CuAg2PS4 (space group No. 82) by PBEsol → incompressibility 76 GPa
GaAlSe3 (space group R3c) by SevenNet-0 (machine-learned potential) → incompressibility 73 GPa
tantalum niobium selenide (Ta2NbSe3) (space group No. 155) by r²SCAN → incompressibility 169 GPa
Sc4RhPd2Ag intermetallic (space group No. 166) by SevenNet-0 (machine-learned potential) → incompressibility 102 GPa
titanium indium gallium oxide (Ti6InGaO2) (space group No. 38) by MACE-MPA-0 (machine-learned potential) → incompressibility 147 GPa
iron copper titanium silicide (FeCuTi4Si4) (space group No. 8) by PET-OMat-S (machine-learned potential) → incompressibility 151 GPa
B3 BeSe by r²SCAN → incompressibility 80 GPa; vs experiment: bulk modulus 92.2 GPa (zinc blende (B3), powder, 300 K)
YSeF (space group P4/nmm) by PBEsol → incompressibility 101 GPa